Calculated properties

monoclinic Fe2CuSe4 (C2/m); DFT (PBEsol); longitudinal wave velocity of the polycrystalline aggregate: 4.182 km s⁻¹; shear sound speed (polycrystalline): 1.907 km s⁻¹; Debye temperature from elastic constants: 252.8 K
cubic Mn3Ge (Pm-3m), spins parallel; OFR2; mean atomic volume: 12 A^3/atom
rhombohedral ordered Mg0.75Cd0.25O (R-3m); DFT (r2SCAN); mass per unit volume: 5.066 g cm⁻³; average nearest-neighbor distance ⟨d_NN⟩: 2.141 Å; unit cell dimension a: 3.049 Å; lattice constant c: 60.90 Å; ⟨d⟩ from the Cd site to its 6 NNs: 2.328 Å
KCuC2N2 (R-3m); hybrid DFT (HSE06); computed electronic band gap: 4.6 eV
orthorhombic GaCu2Ni3 (Cmmm), +3% uniaxial strain along [001]; WC; density of states within about 0.2 eV of the Fermi energy: 0.594 states/eV per atom
tetragonal Cd2Pb2SeTe3 (I4/mmm); DFT (LDA) (remark: doubtful: it includes the strain energy of another functional's geometry); ΔE_f: -0.3 eV per atom
Sr2Mg2SiGe (P21/m); vdW-DF-cx; density of states within about 0.4 eV of the Fermi energy: 0.145 states/eV per atom
VOBr2 (Immm), spins ferromagnetic; r²SCAN+D3(BJ); unit cell dimension a: 3.593 Å; unit cell dimension b: 3.643 Å; lattice constant c: 12.74 Å; mass per unit volume: 4.517 g cm⁻³; average nearest-neighbor distance ⟨d_NN⟩: 2.168 Å
SrCaSnO4 (Cmcm); rigid-ion Morse (force field); mean atomic volume: 14 A^3/atom
orthorhombic UAs2 (Pnma), +3.6% biaxial strain in the (100) plane, other dimensions held; DFT (r2SCAN); total magnetic moment per atom: 0.7 μB per atom
tetragonal LiGdMg2 (I4/mmm), on the lattice of Mg2GdAg; TASK; total magnetic moment per atom: 0.0 μB per atom
monoclinic SnHfS4 (C2/m), +3% biaxial strain in the (100) plane; HSE06+D3; longest Sn–neighbour distance in the first coordination sphere: 2.620 Å; strain perpendicular to the (100) plane: -1.802 %
La2Pd4Al3Si (P-4m2), +2.4% biaxial strain in the (100) plane, other dimensions held; r²SCAN+SOC; E_strain: 15.91 meV atom⁻¹; average in-plane stress (σ_xx + σ_yy)/2 (tensile > 0): 5.271 GPa
C (P43212); DFT (PBEsol); mean atomic volume: 6 A^3/atom [measured: C (Fd-3m): volume = 5.67 Å³/atom (diffraction)]
cubic MgSe2 (Pa-3), on the lattice of MgTe2; DFT (PBEsol); electron effective mass: 0.62 m0
cubic ordered Hg0.25Zn0.75S (P-43m), P-42m order; DFT (PBEsol); mean atomic volume: 21 A^3/atom